Simulation summary

- ScCu4Ga [F-43m]: vdW-DF-C09 average volume per atom 14 A^3/atom
- Ca₂MgPAs [Cmc2₁], +0.8% biaxial strain in the (010) plane: PBEsol lowest optical phonon frequency at Γ (imaginary shown as negative) 93.81 cm^-1, mean electronic dielectric constant ε_∞ 8.755, directionally averaged long-wavelength refractive index 2.959
- AlB₇P₈ [P3m1]: r²SCAN E_form -0.4 eV/atom
- Y₃ScS₄ [Pm3̄m]: HSE06 (remark: doubtful: it includes the strain energy of another functional's geometry) mixing energy relative to ScS and YS in the Fm3̄m structure 26.71 meV/atom
- Ta₄NbTiC₃ [P3m1]: HSE06 E_form -0.8 eV/atom
- MgCdHgTe₃ [Imm2]: PBEsol CBM effective mass 0.06 m0
- Au₅SiP [P4/mmm]: BLYP mean density of states in a window of roughly ±0.2 eV centred on E_F 0.290 states/eV per atom
- Ni₃PdC [Pm3̄m]: MACE-MPA-0 (machine-learned potential) average volume per atom 11 A^3/atom
- Ca₂RuH₆ [Fm3̄m]: optB88-vdW average volume per atom 10 A^3/atom
- AlSe₂ [C2/m]: r2SCAN+rVV10 average volume per atom 22 A^3/atom
- wurtzite ZnO [P63mc]: rigid-ion Morse (force field) average volume per atom 12 A^3/atom [measured: volume = 11.90 Å³/atom (293 K, diffraction)]
- CsSnFBr2 [P21/m], at 6 GPa: r²SCAN (remark: doubtful: two programs disagree under PBEsol) lowest optical phonon frequency at Γ (imaginary shown as negative) 49.96 cm^-1
- YCrF6 [Fm-3m]: PBEsol (remark: doubtful) hole conductivity effective mass (directional harmonic mean) 7.761 m0
- Sc₂InGaS₆ [Pm]: optB88-vdW hole conductivity effective mass (directional harmonic mean) 0.749 m0, VRH shear modulus G 12.35 GPa, E_Hill 32.40 GPa, max. Γ phonon freq. (computed cell) 377.6 cm^-1, Poisson's ratio from the Hill-averaged bulk and shear moduli 0.312
- InAl₃N₄ [Amm2], -1.5% biaxial strain in the (001) plane: HSE12 theoretical direct gap E_g,dir 3.586 eV
- RuPtO₄ [Cmmm], +1.2% biaxial strain in the (001) plane: AM05 average volume per atom 11 A^3/atom
- InGaAl₂N₄ [R3m], -3.6% biaxial strain in the (0001) plane, other dimensions held: LDA elastic strain energy 46.97 meV/atom, avg. in-plane stress (+ = tension) -18.97 GPa
- Zr₂Si [I4/mcm]: LDA (VWN) mean density of states in a window of roughly ±0.4 eV centred on E_F 0.608 states/eV per atom
- In₇NP₆ [I4̄m2]: r2SCAN+rVV10 CBM effective mass 0.06 m0
- NaNCO [R3m]: PBEsol total (electronic + ionic) dielectric constant 4
- MoCo [P4/mmm], -2% biaxial strain in the (001) plane: HSE06 (remark: without LO-TO splitting) highest phonon wavenumber at q = 0 (without LO–TO splitting) 259 cm^-1
- Ag₃Ga [Pm3̄m], -1.6% biaxial strain in the (111) plane: rSCAN theoretical band gap 0.0 eV
- Hf₂PdTe₃Se₃ [R3]: LDA (remark: doubtful: the gap is so narrow that the bands may be crossed or inverted) theoretical direct gap E_g,dir 0.475 eV
- ilmenite LiNbO₃, -2% biaxial strain in the (11-20) plane: CHGNet 0.3.0 (machine-learned potential) average volume per atom 11 A^3/atom [measured: unstrained LiNbO3 (R-3): volume = 11.26 Å³/atom (diffraction)]